Calculated properties

compound  symmetry  system  functional  volume per atom [Å3/atom]  measured
LiAlTe2  P41212  -  r²SCAN  31.3  -
Sr4Pt3Ge5  R3  -  r²SCAN  24.5  -
SrGeP2  No. 33  -  r2SCAN+rVV10  24.8  -
LiMnCrF6  R3  -  r²SCAN  11.9  -
NaMn3Ge4O12  No. 204  -  r²SCAN  9.7  -
TiVO3  No. 161  -  PBE  10.3  -
LiCaAs  No. 62  -  HSE06  20.5  -
Mg3ZnSe4  No. 221  -  HSEsol  19.6  -
YNi2Sn2  No. 129  -  r²SCAN  19.1  -
Sr(OH)F·H2O  Pmc21  -  r2SCAN+rVV10  9.8  -
BaBi2Te4  No. 166  -  rev-vdW-DF2  37.2  -
Mo4Ni5Si3  No. 10  -  r²SCAN  12.1  -
Ti6PdAg2  I4/mmm  -  r²SCAN  16.7  -
KAgF6  No. 148  -  r²SCAN  14.4  -
V9Si7N2  P312  no spin  r²SCAN  11.7  -
Nb2Ni3Ge  No. 194  -  r²SCAN  13.3  -
RbMnFeF6  No. 74  -  PBE  16.5  -
U4Ga7Al6  No. 229  -  PBE  19.1  -
BiGaO3  No. 161  -  r2SCAN+rVV10  12.0  -
PtGaAl  Pnma  -  r²SCAN  15.7  -
LiSi4C2N3  No. 36  -  r²SCAN  9.9  -
Ni3Te2  P21/m  -  r²SCAN  17.3  volume 17.41 Å³/atom (diffraction)
B1 cerium nitride  -  -  r²SCAN  16.4  volume 15.73 Å³/atom (diffraction)
ZrSeCl  No. 2  -  r2SCAN+rVV10  24.9  -